trigonal In₂GaAl₃As₆ (space group P3m1, No. 156) was studied in GGA-PBEsol, where its volume per atom equals 24.5 Å3/atom. Within r²SCAN, tetragonal MgCdZn₂S₄ (space group I4̄, No. 82) is found to have a volume per atom of 21.7 Å3/atom. Within HISS, Zr₂AlC MAX phase (space group P6₃/mmc, No. 194) is found to have a volume per atom of 17.2 Å3/atom. Within HSE, Ba2CoIn (space group R3m) is found to have a volume per atom of 39.9 Å3/atom. Within optB88-vdW, rhombohedral RbAu₃Si (space group R3m, No. 160) ((112̄0) in-plane biaxial strain of +0.5%) is found to have a volume per atom of 23.9 Å3/atom. Within r²SCAN, orthorhombic V₂Ni (space group Fmmm, No. 69) ((010) in-plane biaxial strain of +1%) is found to have a volume per atom of 12.2 Å3/atom. cubic rubidium hexafluorotantalate (RbTaF₆) (space group Fm3̄m, No. 225) (under uniaxial strain of +1% in the [001] direction) was studied in GGA-PBEsol, where its volume per atom equals 26.3 Å3/atom. Within GGA-PBEsol, trigonal SrCd₂F₆ (space group P3̄1m, No. 162) is found to have a volume per atom of 16.6 Å3/atom. Within PET-OMat-S (machine-learned potential), orthorhombic Ca₃YLu₂Ni₆ (space group Cmmm, No. 65) is found to have a volume per atom of 19.4 Å3/atom. Within HSE, orthorhombic SrNiGe₃ (space group Fmm2, No. 42) is found to have a volume per atom of 18.9 Å3/atom. trigonal Li₃LaAs₂ (space group P3̄m1, No. 164) was studied in LC-ωPBE, where its volume per atom equals 18.8 Å3/atom. tetragonal KP₃ (space group I4/mcm, No. 140) was studied in r²SCAN, where its volume per atom equals 31.0 Å3/atom. tetragonal PtPdAgGa (space group P4mm, No. 99) was studied in MS-PBEl, where its volume per atom equals 15.1 Å3/atom. orthorhombic Mg₅SSe₄ (space group Immm, No. 71) (under uniaxial strain of +3.6% in the [010] direction) was studied in r²SCAN, where its volume per atom equals 20.2 Å3/atom. Within PET-OMAD-S (machine-learned potential), triclinic BeAg₂HfTe₃Se (space group P1, No. 1) is found to have a volume per atom of 27.7 Å3/atom. tetragonal LaScIr (space group P4/nmm, No. 129) was studied in rSCAN, where its volume per atom equals 23.9 Å3/atom. rhombohedral sodium bismuth sulfide (NaBiS₂) (space group R3m, No. 160) was studied in PET-OMAD-S (machine-learned potential), where its volume per atom equals 24.0 Å3/atom. Within GGA-PBEsol, monoclinic Cs₃Ag₂AuCl₆ (space group C2/m, No. 12) is found to have a volume per atom of 47.4 Å3/atom. ZrPtS3Te (space group P3m1) was studied in vdW-DF2, where its volume per atom equals 25.5 Å3/atom. Within GGA-PBEsol, VSi5C6 (space group P3m1) is found to have a volume per atom of 10.5 Å3/atom. wurtzite MgTe (space group P63mc) was studied in mBEEF, where its volume per atom equals 33.8 Å3/atom. Experimentally, it has a volume of 32.42 Å³/atom (diffraction). MgCu2Se2 (space group P-3m1) was studied in HISS+SOC, where its volume per atom equals 18.0 Å3/atom. Mg2PtSn (space group P4/mmm) was studied in r2SCAN+SOC, where its volume per atom equals 19.2 Å3/atom. Within GGA-PBEsol, orthorhombic Ba₃SrBi₂O (space group Immm, No. 71) is found to have a volume per atom of 34.6 Å3/atom. Within MACE-MPA-0+D3(BJ) (machine-learned potential), rhombohedral Ca₃Sb₂S₄Te₂ (space group R3̄m, No. 166) ((0001) in-plane biaxial strain of +0.75%) is found to have a volume per atom of 26.1 Å3/atom. monoclinic CaIn₄Sb₂ (space group C2/m, No. 12) was studied in HSE12, where its volume per atom equals 27.5 Å3/atom. Within GGA-PBEsol, rhombohedral Sn₂GaO (space group R3m, No. 160) is found to have a volume per atom of 20.0 Å3/atom. cubic VMnIn₂ (space group F4̄3m, No. 216) was studied in rSCAN, where its volume per atom equals 19.7 Å3/atom. trigonal Mg₅ZnO₆ (space group P3̄m1, No. 164) (at 5 GPa) was studied in rigid-ion Morse (force field), where its volume per atom equals 9.2 Å3/atom. In2Al3As5 (space group I-4m2) (at 2 GPa) was studied in r²SCAN, where its volume per atom equals 24.3 Å3/atom. Within MS1, tetragonal Cd₃Hg₂Se₅ (space group I4̄m2, No. 119) is found to have a volume per atom of 29.3 Å3/atom. tetragonal NbMo₃ (space group P4₂/mmc, No. 131) was studied in r²SCAN, where its volume per atom equals 16.4 Å3/atom.